| crystal | symmetry | case | functional | remark | result | experiment |
|---|---|---|---|---|---|---|
| Zr3Al2Si3C | P63/mcm | - | a learned potential, on a structure that the potential relaxed and DFT didn't | - | equilibrium volume V_0 from ML force field relaxation only (no DFT relaxation) 15.65 Å³ per atom; energy of formation ΔE_f from a machine-learned interatomic potential at the geometry optimized with that potential rather than DFT -0.525 eV atom⁻¹; MLP-predicted formation energy with respect to competing phases for a structure relaxed by the MLP only, without DFT 197 meV per atom | - |
| Ca7SnGe8F48 | R3 | - | DFT-r2SCAN | - | self-trapping energy of the hole polaron 1.87 eV; energy of the self-trapped hole level above the valence band maximum 3.71 eV | - |
| Ni14Pd2B | I4/mmm, No. 139 | (100)-oriented surface | DFT-r2SCAN | - | surface energy 2.19 J/m^2 | - |
| Ba4Ta6O19 | I23, No. 197 | - | r2SCANh | - | cell volume per atom 15.3 Å³ per atom | - |
| NaIn7V7O28(ClO4) | P1, No. 1 | - | r2SCANh | - | calculated band gap 4.56 eV | - |
| NbNi3 | P6_3/mmc, No. 194 | - | DFT-r2SCAN | - | K_0 231 GPa | - |
| BaZr6Nb2Sb4S24 | P-31m | - | DFT-r2SCAN | with spin-orbit coupling | energy relative to the most stable decomposition products 51 meV per atom | - |
| Ag3SnGe4P6 | I-42m, No. 121 | - | DFT-r2SCAN | - | cell volume per atom 20.7 Å³ per atom | - |
| RbSrLa(PO4)2 | P6_4, No. 172 | - | DFT-PBEsol | - | calculated band gap 4.68 eV | - |
| PbCdBr4 | P2/c | (11-1) surface | r2SCAN+rVV10 | - | surface energy 0.23 J/m^2 | - |
| Ca2Pd9Hg | P4/mmm, No. 123 | (113)-oriented surface | DFT-r2SCAN | - | work function φ 4.05 eV | - |
| Sc2TiO5 | C2/c | (10-1) surface | HSE06, as a correction to r2SCAN | about 0.9 eV more on a face of like energy | depth of the HSE06 conduction band minimum below the vacuum level 2.84 eV; ionization energy (HSE06) 7.50 eV | - |
| NaSr4SiS4 | P-42_1m, No. 113 | - | DFT-r2SCAN | - | volumetric mass density 3.25 g cm⁻³; energy relative to the most stable decomposition products 30 meV per atom; cohesive energy per atom 4.42 eV atom⁻¹ | - |
| Co3Rh3Al2 | P4/mmm, No. 123 | (103)-oriented surface | DFT-r2SCAN | - | work function φ 4.66 eV | - |
| LaNiO3 | Pbcm, No. 57 | - | DFT-r2SCAN | - | volumetric mass density 5.88 g cm⁻³; energy relative to the most stable decomposition products 139 meV per atom; cohesive energy per atom 5.77 eV atom⁻¹ | LaNiO3 (rhombohedral, R-3c): density 7.219 g/cm³ |
| CaCd2ZnS4 | Pc, No. 7 | - | the study of doping limits (r2SCAN, against HSE06's band edges) | - | p-type dopability limit above the valence band edge 0.68 eV | - |
| NaSrBiO3 | P2_1/c, No. 14 | - | r2SCAN+rVV10 | - | volumetric mass density 6.27 g cm⁻³; energy relative to the most stable decomposition products -29 meV per atom; cohesive energy per atom 4.44 eV atom⁻¹ | - |
| Sr3AcMnFeTi2O12 | I4_1/amd, No. 141 | - | DFT-HSE06 | - | calculated band gap 3.20 eV | - |
| In4SnSe2S6 | Pmma, No. 51 | Ag interstitial defect (Ag_i) | r2SCAN+rVV10 | - | volume occupied by a single inserted Ag atom 17.2 Å³; ΔM_tot of the cell on adding one Ag atom 0.00 μB | - |
| RbY10O10 | I4/mmm, No. 139 | - | r2SCAN+rVV10 | - | K_0 47 GPa | - |
| ordered GaSb0.25As0.75 | P-43m, No. 215 | (110)-oriented surface | r2SCAN+rVV10 | - | surface energy 0.77 J/m^2 | - |
| half-Heusler TaFeSb | - | - | DFT-r2SCAN | - | volumetric mass density 11.52 g cm⁻³; energy relative to the most stable decomposition products -55 meV per atom; cohesive energy per atom 5.24 eV atom⁻¹ | - |
| Sr2ScInO4F2 | P2_1/c, No. 14 | - | DFT-r2SCAN | - | formation energy -3.22 eV atom⁻¹ | - |
| Ca3MgO4 | I-43m, No. 217 | ion: Cu, by: interstitial, directions: 1 | r2SCAN (on a learned potential's structures, which DFT didn't relax again where its forces were small, with any size correction from that potential's own relaxations) | here with no correction for the supercell's size | copper interstitial migration energy along the most favorable pathway 1.69 eV | - |
| Cs20Na2Cu8TiNb8MoTe40 | C2 | - | r2SCAN+rVV10 | - | volumetric mass density 4.88 g cm⁻³; energy relative to the most stable decomposition products 31 meV per atom; cohesive energy per atom 3.53 eV atom⁻¹ | - |
| InAlSb2 | P-4m2 | - | DD-RSH-CAM with spin-orbit coupling | - | calculated band gap 1.12 eV | - |
| vacancy-ordered double perovskite Rb2ZrCl6 | Fm-3m, No. 225 | - | r2SCAN+rVV10 | - | cell volume per atom 28.3 Å³ per atom | volume 29.29 Å³/atom (diffraction) |
| LiMg3Cu4Sb4 | P-43m, No. 215 | - | DFT-r2SCAN | - | K_0 73 GPa | - |
| V3Ni10Cu5Pb2 | P-4m2, No. 115 | - | DFT-r2SCAN | - | largest atomic magnetic moment 0.74 μB; μ_0M_s 0.00 T; magnitude of the spin polarization at the Fermi level 0.00 %; E(lowest non-FM order) − E(FM) -7 meV per magnetic atom | - |
| ordered Cd0.5Zn0.5O | P3m1, No. 156 | - | DFT-r2SCAN | - | K_0 120 GPa | - |
| Mn2Al3Si | C2, No. 5 | - | DFT-r2SCAN | - | largest atomic magnetic moment 2.50 μB; μ_0M_s 0.00 T; magnitude of the spin polarization at the Fermi level 0.00 %; E(lowest non-FM order) − E(FM) -98 meV per magnetic atom | - |
| TiPdSi | Pnma, No. 62 | (112)-oriented surface | DFT-r2SCAN | - | work function φ 4.53 eV | - |